DFT results

HgZn2Se3 (I212121, no. 24) by DFT (LDA) -> atomic volume 21.3 A^3/atom
La2PdCuGe2 (P-6m2) by HISS+SOC -> atomic volume 22.7 A^3/atom
Al2InP2Sb (I-4m2, no. 119) by DFT-PBEsol -> atomic volume 24.8 A^3/atom
ZnRh3Y2 (R-3m, no. 166) by r²SCAN+SOC -> atomic volume 17.6 A^3/atom
dolomite (MgCaC2O6) by PET-OMAD-S (machine-learned potential) -> atomic volume 10.6 A^3/atom [measured: volume 10.65 Å³/atom (diffraction)]
CaSiO3 (Cmcm, no. 63) by DFT-r2SCAN -> atomic volume 9.3 A^3/atom [measured: CaSiO3 (P-1): volume 13.26 Å³/atom (diffraction)]
NaNO2 (Imm2) by MACE-MPA-0 (machine-learned potential) -> atomic volume 14.0 A^3/atom [measured: volume 13.00 Å³/atom (30 K, diffraction)]
Cu2MgGeTe4 (I-42m, no. 121), at 2 GPa by DFT (LDA) -> atomic volume 26.3 A^3/atom
CuIrHf (Cmcm, no. 63), +1.6% biaxial strain in the (010) plane by PET-OMat-S (machine-learned potential) -> atomic volume 16.5 A^3/atom
Al3Pd6Nb2Ta (Cmmm, no. 65) by HISS+SOC -> atomic volume 15.0 A^3/atom
ordered SnS0.5Te0.5 (Cm, no. 8) by DFT-r2SCAN -> atomic volume 29.2 A^3/atom
Mg4SrS5 (C2/m, no. 12) by DFT-PBEsol -> atomic volume 19.2 A^3/atom
Pt2B (Pnnm) by DFT-PBEsol -> atomic volume 12.9 A^3/atom
TaCuCo4 (F-43m) by DFT-PBEsol -> atomic volume 11.5 A^3/atom
ScInO3 (Imma, no. 74) by DFT-HSE06 -> atomic volume 12.2 A^3/atom
BF2 (P21/c, no. 14), at 2 GPa by r²SCAN+D3(BJ) -> atomic volume 11.5 A^3/atom [measured: BF2 (P21/c) at ambient pressure: volume 14.07 Å³/atom (diffraction)]
ScYO4 (Cm, no. 8) by vdW-DF-C09 -> atomic volume 11.6 A^3/atom
K2AlInO4 (P2/m) by DFT-PBEsol -> atomic volume 12.8 A^3/atom
ordered Mg0.75Hg0.25O (P-6m2, no. 187) by DFT-PBEsol -> atomic volume 13.0 A^3/atom
Ti2GeSi (Pmma) by DFT (LDA) -> atomic volume 16.6 A^3/atom
NiCo3 (Pm-3m, no. 221), at 3 GPa by MEAM (force field) -> atomic volume 10.8 A^3/atom
ScAlN2 (R3m) by PET-OMAD-S (machine-learned potential) -> atomic volume 12.3 A^3/atom
Lu2O2HF (R3m) by SevenNet-l3i5 (machine-learned potential) -> atomic volume 12.2 A^3/atom
Ag2SrTe2 (I4/mmm, no. 139) by DFT-r2SCAN -> atomic volume 27.9 A^3/atom